Calculated properties

Q: What does LDA give for the (100) face of CrNiP2Sr (space group I-4m2) (11.4 Å film)?
A: The work function Φ is 3.81 eV.

Task: estimate the r2SCAN result for the (001) surface of IrAsTe (space group P21/c) (6.2 Å film).
Answer: work function Φ 4.76 eV

Q: What does HSE06 give for the (110) face of N5Nb2TiZr2 (space group I4mm) (8.8 Å film)?
A: The work function Φ is 2.57 eV.

Q: What does rMS-RPBEl give for the (11-20) face of La2PdPt (space group R-3m) (4.2 Å film)?
A: The work function Φ is 2.96 eV.

Task: estimate the PBEsol result for the (11-20) surface of Nb4V2Mo3 (space group P-3m1) (6.7 Å film).
Answer: work function Φ 4.70 eV

Q: What does HISS give for the (10-10) face of Co3SiTi2 (space group P63/mmc) (8.3 Å film)?
A: The work function Φ is 4.13 eV.

Q: What does r2SCAN+SOC give for the (100) face of Au3Mg5 (space group I4/mcm) (10.6 Å film)?
A: The work function Φ is 3.96 eV.

Task: estimate the r2SCAN result for the (110) surface of NbMo2 (space group I4/mmm) (11.2 Å film).
Answer: work function Φ 4.45 eV

Task: estimate the WC result for the (110) face of InSn2Te4 (space group I-42d) (11.1 Å film).
Answer: work function Φ 4.41 eV

Q: What does r2SCAN give for the (110) face of Mo3W2 (space group I4/mmm) (4.4 Å film)?
A: The work function Φ is 4.52 eV.

Q: What does LDA give for a film with its surfaces parallel to the (11-20) planes of CuRu (about 8 Å thick)?
A: The work function Φ is 4.61 eV.

Q: What does r2SCAN give for the (110) face of CaY8 (space group I4/mmm) (7.5 Å film)?
A: The work function Φ is 2.76 eV.

Q: What does r2SCAN+rVV10 give for the (110) face of CaScSe2 (space group P4/mmm) (14.0 Å film)?
A: The work function Φ is 2.50 eV.

Task: estimate the BEEF-vdW result for the (101) face of PdPt5Zn4 (space group P4/mmm) (11.1 Å film).
Answer: work function Φ 4.73 eV

Task: estimate the HSE06 result for the (11-20) face of BiSSc2 (space group R-3m) (7.6 Å film).
Answer: work function Φ 3.75 eV

Task: estimate the HSE06 result for the (100) face of Bi2CuO4 (copper bismuth oxide) (space group I4/mmm) (9.8 Å film).
Answer: work function Φ 4.84 eV
Measurements on Bi2CuO4 (P4/ncc) find a work function of 5.79 eV (film, UPS secondary-electron cutoff).

Task: estimate the vdW-DF3-opt2 result for the (001) face of Au3Ge2Sn2 (space group C2/m) (18.7 Å film).
Answer: work function Φ 4.80 eV

Q: What does PBEsol give for the (001) face of CoMg4 (space group C2/c) (15.6 Å film)?
A: The work function Φ is 3.33 eV.

Q: What does PBEsol give for the (110) face of GaInLa2 (space group P4/mmm) (10.7 Å film)?
A: The work function Φ is 2.92 eV.

Task: estimate the HSE06 result for an atomically thin sheet of HfTe6Ti2.
Answer: work function Φ 4.80 eV

Task: estimate the HISS result for a film with its surfaces parallel to the (001) planes of Ge6NbTi2 (about 14 Å thick ({0001} on the underlying hexagonal axes), with Mo for the outermost Ti).
Answer: work function Φ 4.62 eV

Task: estimate the HSE06 result for the (101) face of BaPSc (space group P4/nmm) (7.8 Å film).
Answer: work function Φ 2.34 eV

Task: estimate the PBEsol result for the (10-10) face of AgGaIn2Sc4 (space group R-3m) (4.2 Å film).
Answer: work function Φ 3.65 eV

Task: estimate the r2SCAN+SOC result for the (10-10) face of MoNbSi (space group P-62m) (6.0 Å film).
Answer: work function Φ 4.42 eV